First-principles data

| formula | space group | system | method | remark | result | observed |
|---|---|---|---|---|---|---|
| TiP<sub>2</sub>O<sub>6</sub>F<sub>2</sub> | P-3m1 | biaxial ε<sub>∥</sub> = -0.75%, (0001) plane | rVV10 | - | volume per atom 12.9 Å3/atom | - |
| CGe<sub>2</sub>Si<sub>2</sub> | Imm2 | - | DFT-PBEsol | - | volume per atom 16.7 Å3/atom | - |
| Au<sub>3</sub>Nb | P4/nmm | - | r2SCAN+SOC | - | volume per atom 17.6 Å3/atom | - |
| ordered SbSe<sub>0.5</sub>S<sub>1.5</sub> | Cm | - | DFT (LDA) | doubtful: it includes the strain energy of another functional's geometry | heat of formation -0.27 eV/atom | - |
| SnGe2Si5 | P-42m | -1% uniaxial strain along [001] | SG4 | - | volume per atom 22.0 Å3/atom | - |
| TiPSe | Immm | - | DFT-HSE06 | - | volume per atom 16.2 Å3/atom | - |
| GaZr<sub>3</sub> | Pmmn | - | PET-OMAD-S (machine-learned potential) | without LO-TO splitting | highest Γ-point phonon frequency 209 cm-1 | - |
| V2Ru3In | P4/mmm | - | AM05 | - | heat of formation -0.22 eV/atom | - |
| Cu<sub>2</sub>PtZr | Cmcm | - | SOGGA | - | volume per atom 15.0 Å3/atom | - |
| pyrite-type magnesium dioxide | - | (001) biaxial strain, ε<sub>∥</sub> = -3%, ε<sub>⊥</sub> = 0 | DFT-r2SCAN | - | E<sub>strained</sub> − E<sub>unstrained</sub> 21.66 meV/atom; average in-plane stress (tensile positive) -12.59 GPa | - |
| AlPtCa | P-62m | - | vdW-DF-cx | - | volume per atom 19.4 Å3/atom | AlPtCa (Pnma): volume = 19.82 Å³/atom (293 K, diffraction) |
| Nb<sub>3</sub>WC<sub>3</sub> | R3m | - | MACE-MPA-0 (machine-learned potential) | - | single-crystal elastic constant C44 61.06 GPa; polycrystalline Poisson's ratio ν (Hill average) 0.344; aggregate compressional wave velocity V<sub>P</sub> 6.408 km/s; v<sub>t</sub> (polycrystal) 3.121 km/s; Debye temperature from elastic wave velocities 453.1 K | - |
| Nb<sub>2</sub>VC<sub>2</sub> | R-3m | - | BEEF-vdW | - | heat of formation -0.51 eV/atom | - |
| HgF2 | P3m1 | - | r2SCAN+rVV10 | - | volume per atom 13.8 Å3/atom | HgF2 (Fm-3m): volume = 14.17 Å³/atom (diffraction) |
| L12 Co<sub>3</sub>V | - | - | SevenNet-l3i5 (machine-learned potential) | - | volume per atom 10.9 Å3/atom | Co3V (P6/mmm): volume = 11.21 Å³/atom (diffraction) |
| PdPtTi<sub>4</sub> | P4/mmm | - | DFT-PBEsol | without LO-TO splitting | highest Γ-point phonon frequency 325 cm-1 | - |
| Al<sub>3</sub>NiNb<sub>2</sub> | P6<sub>3</sub>/mmc | - | PET-OMat-S (machine-learned potential) | without LO-TO splitting | highest Γ-point phonon frequency 516 cm-1 | - |
| Bi<sub>2</sub>Al<sub>5</sub>As<sub>2</sub>Sb | R3m | - | DFT-HSE06 | - | conduction-band effective mass 0.08 m_e | - |
| AlInBP<sub>3</sub> | Cm | -1.2% uniaxial strain parallel to [010] | DFT-HSE06 | - | calculated bandgap energy 1.24 eV | - |
| ordered MgZn<sub>0.5</sub>Cd<sub>0.5</sub>In | P-4m2 | - | optB88-vdW | doubtful: it includes the strain energy of another functional's geometry | ΔE<sub>mix</sub> vs. F-43m MgZnIn and F-43m MgCdIn -1.562 meV/atom | - |
| WZnN<sub>2</sub> | P6<sub>3</sub>/mmc | biaxial ε<sub>∥</sub> = -1.5%, (10-10) plane | DFT (LDA) | - | calculated bandgap energy 0.34 eV | - |
| Ga<sub>4</sub>NAs<sub>3</sub> | Pmm2 | fixed Ga<sub>4</sub>NP<sub>3</sub> cell | r2SCAN+SOC | - | electronic DOS in a window of about ±0.2 eV centered on the Fermi energy 0.021 states/eV per atom | - |
| SnSi3 | P2/m | - | DFT-r2SCAN | - | average of the 4 shortest interatomic distances from the Sn site 2.579 angstrom | - |
| C54 TiSi2 | Fddd | +1.2% uniaxial strain along [001] | DFT-PBEsol | doubtful | E<sub>strained</sub> − E<sub>unstrained</sub> 2.261 meV/atom | - |
| AgSb | P2<sub>1</sub>/m | - | DFT-r2SCAN | - | calculated bandgap energy 0.00 eV | - |
| zircon-type titanium orthosilicate | - | - | PET-MAD-S 1.6+D3(BJ) (machine-learned potential) | - | average lattice thermal conductivity at 300 K 11.49 W/(m·K); κ<sub>L</sub> (⊥ c, 300 K) 11.35 W/(m·K); phonon thermal conductivity along the c-axis at 300 K 11.76 W/(m·K); average κ<sub>L</sub> at 300 K (isotopically pure) 11.57 W/(m·K) | - |
| Cu<sub>3</sub>Pt<sub>2</sub>Sr | P6/mmm | fixed SrPt<sub>2</sub>Au<sub>3</sub> cell | r2SCAN+SOC | - | electronic DOS in a window of about ±0.2 eV centered on the Fermi energy 0.429 states/eV per atom | - |
| Cu3AuZn4 | P4/mmm | - | PET-MAD-S 1.6 (machine-learned potential) | - | K<sub>0</sub> 116 GPa | - |
| Pt<sub>2</sub>PdSb<sub>2</sub> | R-3m | -2% uniaxial strain parallel to [1-100] | r2SCAN+SOC | - | electronic DOS in a window of about ±0.2 eV centered on the Fermi energy 0.366 states/eV per atom | - |
| AlNaAsH | P6<sub>3</sub>mc | - | DFT-r2SCAN | - | static dielectric constant κ 10.0 | - |
| Ga4P2AsSb | Pmm2 | - | DFT (LDA) | - | conduction-band effective mass 0.06 m_e | - |
| ordered Cs<sub>0.5</sub>Rb<sub>0.5</sub>VN<sub>2</sub> | F-43m | +1% uniaxial strain parallel to [110] | DFT-HSE06 | - | lowest optical phonon frequency at Γ (imaginary shown as negative) 74.39 cm-1 | - |